According to DFT (r2SCAN), Mg₂AlNbO₆ in R3, no. 146 has a net magnetization of 0.00 μB per atom.
According to DFT (r2SCAN), NiCoMnSe₃ in Cc, no. 9 has an E_f of -0.47 eV atom⁻¹.
According to DFT (r2SCAN), Li₃BeO(PO₄) in Pna2₁, no. 33 has an E_f of -2.61 eV atom⁻¹.
At the an optimally tuned hybrid with spin-orbit coupling level, LuHS₂ in P2₁/m, no. 11 shows a calculated VBM–CBM gap of 3.32 eV.
At the hybrid DFT (HSE06) level, Ba₃In₂O₆ in I4/mmm, no. 139 shows a calculated minimum vertical gap between the valence and conduction bands of 2.84 eV.
At the DFT (PBE) level, LuB₃O₆ in P2₁, no. 4 shows a volume of 8.7 Å³/atom.
According to DFT (PBEsol), Sr3MoO6 in R-3 has a net magnetization of 0.00 μB per atom.
According to DFT (r2SCAN), Pb₄Cu₃TcO₁₂ in R3, no. 146 has a volume of 12.3 Å³/atom.
According to DFT (PBE), Cu₂FeS₆ in Pnnm, no. 58 has a compression modulus of 91 GPa.
According to HSEsol, LiCaGeSe₃ in P3̄1m, no. 162 has a volume of 23.3 Å³/atom.
According to DFT (r2SCAN), Li₂AgAs in P6₃mc, no. 186 has a net magnetization of 0.00 μB per atom.
At the the Bethe-Salpeter equation (on r2SCAN's bands) level, RbAuF₄ in Pm3̄m, no. 221 shows a BSE binding energy of the lowest singlet exciton of 5.345 eV, an energy spacing from the lowest singlet exciton (S_1) to the first nondark one of 2712 meV and an exciton singlet–triplet splitting of 472.8 meV.
At the DFT (PBE) level, ZnCr₂Se₄ in Fd3̄m, no. 227 shows an E_f of -0.59 eV atom⁻¹.
According to DFT (r2SCAN), LiZrSb in P4/nmm, no. 129 has a net magnetization of 0.00 μB per atom.
At the DFT (r2SCAN) level, Li₂CeO₃ in C2/m, no. 12 shows a calculated VBM–CBM gap of 2.35 eV.
At the DFT (PBE) level, NaBF₄ in I4̄, no. 82 shows a compression modulus of 2 GPa.
At the DFT (r2SCAN) level, LiAl(CO3)2 in R-3 shows a net magnetization of 0.00 μB per atom.
At the r2SCAN+D4 level, P₂O₂F₄ in Cm, no. 8 shows a volume of 15.2 Å³/atom.
At the r2SCAN+U level, BeFe₂(TeO₃)₄ in I4̄2d, no. 122 shows a shear modulus μ of 26.5 GPa and a Young modulus of 63 GPa.
At the DFT (r2SCAN) level, Nb₅VN₁₀ in Cm, no. 8 shows a volume of 12.5 Å³/atom.
According to r2SCAN+U, Ni₂TiO₄ in Fd3̄m, no. 227 has a volume of 10.4 Å³/atom.
At the DFT (r2SCAN) level, Li₃Be₂In₂F₁₃ in P312, no. 149 shows a net magnetization of 0.00 μB per atom.
At the DFT (r2SCAN) level, ScMoN₃ in Pnma, no. 62 shows a volume of 10.8 Å³/atom.
When SrSb2O6 (P-31m) is measured, the volume is 14.35 Å³/atom (294 K, diffraction). According to PBEsol, at 300 K with vibrations, PbSb2O6-type SrSb2O6 in P-31m has a mean atomic volume at room temperature from the PBEsol functional with lattice vibrations of 14.65 Å³/atom.